Calculated properties

LDA predicts that Ag1 O2 Y1 [No. 166] has a cell volume per atom of 15.8 A^3/atom.
r2SCAN gives Cd1 Pb3 Se4 [No. 121] a cell volume per atom of 37.1 A^3/atom.
HISS+SOC predicts that Al3 Ni1 Pt1 Rh1 [No. 99] (uniaxial [110] strain of +2.4%) has a cell volume per atom of 13.1 A^3/atom.
r2SCAN predicts that O4 Rb3 Re1 [No. 44] (uniaxial [001] strain of -1.2%) has a cell volume per atom of 21.8 A^3/atom.
MACE-MPA-0 (machine-learned potential) predicts that In1 Te2 [No. 164] (+0.5% biaxial strain parallel to (10-10)) (remark: doubtful: this method may have relaxed the cell to another structure than the given one) has a cell volume per atom of 30.9 A^3/atom.
GAM predicts that In2Al2NAs3 [P3m1] has a cell volume per atom of 23.7 A^3/atom.
In experiments on unstrained ZnO (P63mc), the volume is 11.90 Å³/atom (293 K, diffraction). rigid-ion Morse (force field) gives ZnO [P3m1] (-1.2% uniaxial strain along [11-20]) a cell volume per atom of 11.6 A^3/atom.
PBE+U gives Al2 Gd3 Ge2 [No. 63] a cell volume per atom of 23.1 A^3/atom.